Benchmark for BaHo2Te4 (Pnma)

Volume: calculated: r2SCAN+rVV10 34.82 Å³/atom | lab: 34.70 Å³/atom (diffraction)